[HISS] Cd₄HgS₃Te₂ (Cm), (010) facet, film thickness 6.5 Å: calculated direct band gap = 2.611 eV
[HSE] Cs₂YbCl₄ (I4/mmm), (100) facet, film thickness 10.6 Å (remark: doubtful): calculated direct band gap = 2.651 eV
[rev-vdW-DF2] WMoSSe₃ (P2₁/m): calculated direct band gap = 1.210 eV
[HSE] Ag₅F₄Br (I4/m): calculated direct band gap = 1.992 eV
[HSE] ordered Sn₀.₇₅Ge₀.₂₅O₂ (Immm), (001) facet, film thickness 10.0 Å: calculated direct band gap = 2.494 eV
[HISS+SOC] KLaS₂ (R-3m), (11-20) facet, film thickness 12.7 Å: calculated direct band gap = 3.619 eV
[HISS+SOC] Cs3K2AuAs2, (11-20) film, about 9 Å thick (on the ordered crystal's own axes): calculated direct band gap = 0.697 eV
[HSEsol] CdAs2 (P21/c), (001) surface, 12.3 Å film: calculated direct band gap = 0.601 eV
[sX-LDA] TlCl (Fm-3m), (110) facet, film thickness 11.2 Å: calculated direct band gap = 2.498 eV [observed: bulk TlCl (Pm-3m): smallest direct gap = 3.42 eV]
[HSE] ordered Mg₀.₅Cd₀.₅O (Pmmn), (100) facet, film thickness 9.4 Å: calculated direct band gap = 1.607 eV
[HSE] ordered Mg₀.₂Zn₀.₈Se (I-4), (100) facet, film thickness 18.0 Å: calculated direct band gap = 2.034 eV
[HSE] AlSiCN (P3m1), (11-20) surface, 9.3 Å film: calculated direct band gap = 3.412 eV
[HISS] B2PAs (I-42d), (110) surface, 11.5 Å film: calculated direct band gap = 2.167 eV
[HSE] ordered GaP₀.₈Sb₀.₂ (Cm), (010) facet, film thickness 5.9 Å: calculated direct band gap = 1.281 eV
[GGA-PBEsol] BaHAt (P4/nmm): calculated direct band gap = 2.379 eV
[HSE] Sc4Ga2O (I4/mmm), (100) surface, 4.2 Å film: calculated direct band gap = 0.607 eV
[r²SCAN] LaNiBi (F-43m): calculated direct band gap = 0.887 eV
[r²SCAN] Sr₂CaO₃ (P-3m1), (10-10) facet, film thickness 6.1 Å: calculated direct band gap = 1.914 eV
[HSE] CoSeBr (C2/m), ultrathin sheet, thickness of 3 layers: calculated direct band gap = 2.111 eV
[LDA] InGa₃N₂As₂ (R3m), (11-20) facet, film thickness 7.2 Å: calculated direct band gap = 0.512 eV
[WC] Ag₂InGaTe₄ (I-42m), (100) facet, film thickness 12.5 Å: calculated direct band gap = 0.776 eV [observed: AgGa0.5In0.5Te2 (alloy, I-42d): band gap = 1.12 eV (film, 295 K, optical absorption edge)]
[HSE12] Nb₄GeSe₈ (F-43m), (001) facet, film thickness 10.4 Å: calculated direct band gap = 0.991 eV
[rVV10] In2SeS (P63mc): calculated direct band gap = 0.152 eV
[HISS] RbLi₂F₃ (I4/mmm), (100) facet, film thickness 9.6 Å: calculated direct band gap = 8.537 eV